Simulation summary

crystal; symmetry; case; theory; remark; result; experiment
arsenic(III) sulfide; -; isolated sheet; DFT-PBEsol; doubtful: it includes the strain energy of another functional's geometry; heat of formation -0.09 eV atom⁻¹; -
HfPtSe₄; -; isolated sheet; DFT-PBEsol; -; ionization energy 5.17 eV; -
hexagonal Ni₂AsBi; P6̄m2, #187; Pb atom occupying a Bi lattice site, substitution level 1/8; DFT-PBE; -; DOS near EF (about ±0.4 eV) 0.593 states/eV per atom; -
rhombohedral CaLa₂RuO₆; R3̄, #148; Fe atom occupying a Ru lattice site, substitution level 1/4; DFT-PBE; -; theoretical HOMO-LUMO gap 0.113 eV; -
theta-Al2Cu; I4/mcm; -; SCAN; -; DOS near EF (about ±0.4 eV) 0.333 states/eV per atom; -
NiAs-type SnCu; -; (101̄0) surface, 3.6 Å slab; MACE-MPA-0 (machine-learned potential); -; surface formation energy 0.54 J/m²; -
orthorhombic Zn₄SeTe₃; Amm2, #38; neutral Te vacancy (site 2 of 2), 32-atom cell, chemical potentials of the pure elements; PW91; doubtful: it includes the strain energy of another functional's geometry; E_f 2.72 eV; -
hexagonal AlCu; P6̄m2, #187; Co atom occupying a Cu lattice site, substitution level 1/18; PET-OMat-S (machine-learned potential); -; substitution energy -0.56 eV; -
MgZn3S2Se2; P3m1; (11-20) surface, 10.0 Å film; DFT-PBE; -; conduction band minimum below the vacuum level 3.69 eV; -
GeSi5; P3m1; (11-20) surface, 7.7 Å film, hydrogen-capped; DFT (LDA); -; theoretical energy band gap 1.17 eV; -
orthorhombic TiTaO₄; Cmmm, #65; (010) surface, 13.5 Å slab; DFT-PBEsol; -; surface formation energy 0.56 J/m²; -
rhombohedral indium monotelluride; R3m, #160; isolated sheet, number of layers: 2; vdW-DF-cx; doubtful; conduction band minimum below the vacuum level 4.03 eV; -
AlTaO4; C2/m; -; DFT (LDA); doubtful: it includes the strain energy of another functional's geometry; heat of formation -3.33 eV atom⁻¹; -
monoclinic Ni₂P₂As₃F₃; Cm, #8; -; rev-vdW-DF2; -; mean atomic volume 19.5 Å³ per atom; -
Mg4PdZn; C2/m; (100) surface, 5.0 Å film; DFT-PBEsol; -; work function φ 2.80 eV; -
tetragonal Mg₄Ag₅Cd; P4/mmm, #123; (110) surface, 4.8 Å slab; DFT-PBE; -; surface formation energy 0.73 J/m²; -
B1 hafnium nitride; -; (001) surface, 11.3 Å slab; DFT (r2SCAN); -; work function φ 2.20 eV; HfN (Fm-3m): work function = 3.7 eV
SnGe2; C2/m; (001) surface, 5.4 Å film, hydrogen-capped; DFT-PBEsol; -; "distance between the slab's top and bottom atomic planes, not counting H 4.929 Å; minimum interatomic distance excluding H atoms 2.436 Å"; -
tetragonal LiCuO; I4/mmm, #139; (110) surface, 6.0 Å slab; RPBE; -; ionization energy 3.90 eV; -
rhombohedral Hf₂Mo₂C₃; R3m, #160; neutral C vacancy (site 1 of 3), 28-atom supercell; DFT (r2SCAN); -; "average outward displacement of the defect's nearest neighbors -0.050 Å; max. displacement of host atoms 0.172 Å"; -
Sb₄SSe₅; -; neutral Se vacancy (site 1 of 3) in a sheet, 20-atom supercell; hybrid DFT (HSE06); -; ionization energy 4.69 eV; -
InSbTe₃; -; isolated sheet; DFT-PBEsol; doubtful; ionization energy 4.84 eV; -
rhombohedral SnGeSTe; R3m, #160; (112̄0) surface, 6.2 Å slab; DFT-PBEsol; -; "mean distance to the closest neighbouring atom 2.565 Å; vertical distance between the film's topmost and bottommost nuclei 4.254 Å; minimum interatomic distance 2.444 Å"; -
monoclinic TiMoGe₂Si₂; C2, #5; (100) surface, 8.4 Å slab; DFT (r2SCAN); -; work function φ 4.43 eV; -
B11 TiAg; P4/nmm; (100) surface, 7.2 Å film; DFT (LDA); doubtful: it includes the strain energy of another functional's geometry; surface formation energy 2.04 J/m²; -
antimony; -; (0001) slab, around 11 angstroms thick, outermost antimony swapped out for bismuth; DFT-PBE; -; conduction band minimum below the vacuum level 3.95 eV; -
ferroelectric lithium tantalate; -; Pb atom occupying a Li lattice site, substitution level 1/8; DFT-PBEsol; doubtful; "net spin magnetic moment per cell 0.136 Bohr magnetons; largest single-site spin moment (m_max) 0.030 Bohr magnetons"; -
V2MoO8; -; sheet; DFT-PBE; doubtful; conduction band minimum below the vacuum level 7.15 eV; -
rock-salt magnesium selenide; -; (001) surface, 16.3 Å slab; DFT-PBEsol; -; surface formation energy 0.41 J/m²; -
hexagonal gadolinium chloride; -; -; MACE-MPA-0 (machine-learned potential); -; mean atomic volume 25.4 Å³ per atom; volume = 24.09 Å³/atom (diffraction)
hexagonal Ni₂Al₅; P6₃/mmc, #194; -; DFT-PBEsol; -; DOS near EF (about ±0.4 eV) 0.356 states/eV per atom; -
Zn2SSe; P-4m2; neutral Cu interstitial, 32-atom cell; DFT-PBEsol; -; max. displacement of host atoms 0.116 Å; -